DFT results

crystal, space group, case, theory, remark, result, experiment
Hf₂N₂Ta, No. 160, -, r2SCAN, -, ρλ along the c-axis 21.72 10⁻¹⁶ Ω m², -
La₂PtZn, No. 38, -, r2SCAN, -, enthalpy of formation -0.8 eV/atom, -
stannite CdCu₂SnTe₄, -, "ε = +2.25% along [100], all other strain components zero", PET-MAD-S 1.6 (machine-learned potential), -, lowest zone-centre optic mode frequency (negative when imaginary) 46.49 cm^-1, -
BiBrCa₄Te₂, No. 139, P = 1.5 GPa, r2SCAN, without LO-TO splitting, highest optical phonon frequency at Γ 191 cm^-1, -
AlV₂, No. 139, -, PBEsol, -, c13 102.0 GPa; c33 245.9 GPa; c44 123.3 GPa; ν (Hill average) 0.246; longitudinal wave velocity of the polycrystalline aggregate 7.488 km/s; polycrystalline transverse sound velocity 4.346 km/s, -
GaGeInTe₃, No. 107, "(100) biaxial strain, ε = +2%", r2SCAN+SOC, -, E(ε) − E(0) 4.030 meV/atom; direction-averaged in-plane stress σip (positive for tension) 1.212 GPa, -
GaNiTi, No. 189, "(10-10) biaxial strain, ε = +1%", r2SCAN, -, lowest zone-centre optic mode frequency (negative when imaginary) 129.9 cm^-1, -
PbSe₅Zn₄, No. 44, -, HLE17, doubtful, hole effective mass mh* harmonically averaged over directions 0.979 m_e, -
TeTi₅, No. 12, -, PBEsol, -, Debye temperature from elastic wave velocities 386.3 K, -
Cu₃TaTi₄, No. 123, -, r2SCAN, -, c33 191.4 GPa; c44 65.22 GPa; ν (Hill average) 0.375; longitudinal wave velocity of the polycrystalline aggregate 4.965 km/s; polycrystalline transverse sound velocity 2.219 km/s; Debye temperature from elastic wave velocities 301.9 K, -
lanthanum indium oxide (LaInO₃), No. 194, -, DD-PBE0, -, calculated lowest direct band-gap energy E_dir 4.564 eV, -
hexagonal perovskite barium nickel trioxide, -, "(0001) biaxial strain, ε = +2%", HSE06, -, calculated electronic band gap 3.2 eV, -
BaO₆SnTe, No. 188, -, GW (G₀W₀@HSE06), -, calculated electronic band gap 5.6 eV, -
Al₄InN₂P₃, No. 160, "(10-10) biaxial strain, ε = +3%", HISS+SOC, -, calculated electronic band gap 0.6 eV, -
MgC2, C2/m, -, HSE06, -, calculated electronic band gap 3.4 eV, -
Ga2PSb, R3m, -2.4% uniaxial strain along [0001], BEEF-vdW, -, N(E) within ~0.2 eV of EF 0.052 states/eV per atom; E(ε) − E(0) 5.290 meV/atom; tension-positive uniaxial stress -2.680 GPa, -
I₆PtSe₂, No. 2, fixed PtSe₂Br₆ cell, rVV10, -, ⟨dNN⟩ 2.561 angstrom; average first-shell bond length around the I site 2.612 angstrom, -
KInMo2O8, P-3m1, -, r2SCAN, -, mean atomic volume 18 A^3/atom, KInMo2O8 (Pnma): volume 15.81 Å³/atom (diffraction)
Cd₄S₃Te, No. 8, under uniaxial strain of -0.5% in the [100] direction, PBEsol, -, mean atomic volume 27 A^3/atom, -
barium silicide (BaSi₂), No. 191, "(11-20) biaxial strain, ε = -3%", M06-SX, -, mean atomic volume 24 A^3/atom, unstrained BaSi2 (P6/mmm): volume 26.87 Å³/atom (diffraction)
YCu3B2, P6/mmm, -, HSE06, -, N(E) within ~0.2 eV of EF 0.343 states/eV per atom, -
AuBa₂Cu, No. 194, -, r2SCAN+SOC, -, calculated electronic band gap 0.0 eV, -
LiRuF6, P312, "+3% biaxial strain in the (11-20) plane, other dimensions held", vdW-DF-C09, -, net spin moment 0.4 μB per atom, -
TiMoZnAl, Pmmm, -, vdW-DF3-opt1, doubtful: it includes the strain energy of another functional's geometry, enthalpy of formation -0.3 eV/atom, -
Nb5C2N3, P-6m2, -, LAK, -, mean atomic volume 11 A^3/atom, -
Ti3Co2Ir3, P-62m, -1.2% uniaxial strain along [0001], r2SCAN, -, mean transverse strain ε_trans 0.288 %, -
Ge₃S₄Sn, No. 6, -, N12-SX, -, calculated lowest direct band-gap energy E_dir 1.857 eV, "Ge0.75Sn0.25S (Pnma): smallest direct gap 1.43 eV (nanostructure, diffuse reflectance)"
Ba₄ClSbTe₂, No. 139, -, LDA, -, lowest zone-centre optic mode frequency (negative when imaginary) 39.67 cm^-1, -
Ag2GeTe2S, Cmc21, -, MACE-MPA-0 (machine-learned potential), -, mean atomic volume 29 A^3/atom, -
Ge₃Ti₂Zn, No. 38, "under biaxial strain of +2% in the (100) plane, other dimensions fixed", PBEsol, without LO-TO splitting, highest optical phonon frequency at Γ 294 cm^-1, -
BiInS₃, No. 11, -, r2SCAN, -, enthalpy of formation -0.6 eV/atom, -
AlPOS3, P1, -, r2SCAN, doubtful, electron effective mass m* 0.88 m_e, -